Task: estimate the r²SCAN result for CsYTe$_{2}$ in P$\bar{3}$m1.
Answer: volume per atom 40.2 Å³ per atom

Task: estimate the r²SCAN result for LuScCu2O2Te2 in P4mm.
Answer: volume per atom 17.4 Å³ per atom

Q: What does HSE06 give for ZrGa$_{2}$Ge in P4/mmm?
A: The volume per atom is 17.4 Å³ per atom.

Q: What does r²SCAN give for BaAgSn$_{3}$ in I4mm?
A: The volume per atom is 29.0 Å³ per atom.

Task: estimate the optB88-vdW result for AgPt7Ge2 in Cm.
Answer: volume per atom 17.0 Å³ per atom

Task: estimate the r²SCAN+rVV10 result for Pb3Bi2Se6 in R-3m.
Answer: volume per atom 28.9 Å³ per atom

Task: estimate the r²SCAN+rVV10 result for Ba6SrCa2Zn3 in Cmm2 (+3% biaxial strain in the (001) plane).
Answer: volume per atom 44.5 Å³ per atom

Task: estimate the PET-OMat-S (machine-learned potential) result for KLiO in P4/nmm.
Answer: volume per atom 14.0 Å³ per atom

Q: What does r²SCAN give for Ag4In in I4/m?
A: The volume per atom is 18.1 Å³ per atom.

Q: What does PET-OMat-S (machine-learned potential) give for Nb6Cu3Ag in Amm2?
A: The volume per atom is 16.6 Å³ per atom.

Q: What does PBEsol give for Ba$_{2}$SF$_{2}$ in P$\bar{3}$m1?
A: The volume per atom is 24.1 Å³ per atom.

Q: What does PET-OMAD-S (machine-learned potential) give for Sc$_{2}$InAlN$_{4}$ in R$\bar{3}$m (under biaxial strain of +1.5% in the (0001) plane)?
A: The volume per atom is 11.0 Å³ per atom.

Task: estimate the HSE06 result for MgLu$_{2}$RhO$_{6}$ in R$\bar{3}$.
Answer: volume per atom 11.6 Å³ per atom

Task: estimate the MACE-MPA-0 (machine-learned potential) result for WRh$_{4}$ in I4/mmm.
Answer: volume per atom 14.5 Å³ per atom

Task: estimate the PET-MAD-S 1.6 (machine-learned potential) result for Ga$_{2}$AlN$_{2}$As in P3m1 (pressure: 2 GPa).
Answer: volume per atom 14.0 Å³ per atom

Task: estimate the PBEsol result for MgHg$_{2}$Zn$_{2}$Se$_{5}$ in I$\bar{4}$m2.
Answer: volume per atom 25.6 Å³ per atom

Q: What does r²SCAN give for AlB$_{2}$As$_{3}$ in I$\bar{4}$m2?
A: The volume per atom is 16.5 Å³ per atom.

Q: What does PBEsol give for BeCN$_{2}$ in I$\bar{4}$m2 (pressure: 10 GPa)?
A: The volume per atom is 8.7 Å³ per atom.

Task: estimate the EAM (force field) result for NiAg$_{2}$Cu$_{3}$ in P2/m.
Answer: volume per atom 13.8 Å³ per atom

Task: estimate the PBEsol result for RbNaSn2Cl6 in R3.
Answer: volume per atom 30.7 Å³ per atom

Q: What does r²SCAN give for Rb2FCl in R-3m?
A: The volume per atom is 28.5 Å³ per atom.

Task: estimate the HISS result for HfNbCN in I4$_{1}$md.
Answer: volume per atom 11.3 Å³ per atom

Q: What does MACE-MPA-0 (machine-learned potential) give for Pb$_{2}$Sn$_{4}$Se$_{5}$Te in P3m1?
A: The volume per atom is 29.3 Å³ per atom.

Q: What does r²SCAN give for Al2GaB2P5 in Cm (+4.5% uniaxial strain along [010])?
A: The volume per atom is 17.1 Å³ per atom.

Experiment gives unstrained Sb2Se3 (Pnma) a volume of 26.92 Å³/atom (diffraction).
Task: estimate the HSE06+D3 result for orthorhombic Sb2Se3 in Pnma (-3% biaxial strain in the (100) plane).
Answer: volume per atom 27.1 Å³ per atom

Q: What does r²SCAN give for MgZn7Ge4 in P-43m?
A: The volume per atom is 18.1 Å³ per atom.

Q: What does SevenNet-l3i5 (machine-learned potential) give for Nb2MoCo in P4/mmm (+1.2% uniaxial strain along [001])?
A: The volume per atom is 16.1 Å³ per atom.

Q: What does BEEF-vdW give for Nb$_{4}$CN$_{3}$ in P2/m?
A: The volume per atom is 10.9 Å³ per atom.

Task: estimate the LDA result for Fr$_{2}$K$_{2}$OCl$_{2}$ in I4/mmm.
Answer: volume per atom 30.8 Å³ per atom

As measured, unstrained CdTe (F-43m) has a volume of 34.01 Å³/atom (diffraction).
Q: What does PBEsol+D3(BJ) give for wurtzite cadmium(II) telluride (under biaxial strain of +2% in the (11$\bar{2}$0) plane)?
A: The volume per atom is 33.8 Å³ per atom.

Task: estimate the PBEsol result for Ta$_{3}$Ir in Pm$\bar{3}$n.
Answer: volume per atom 16.7 Å³ per atom

Task: estimate the vdW-DF result for Y4CNS2 in P2/m.
Answer: volume per atom 19.0 Å³ per atom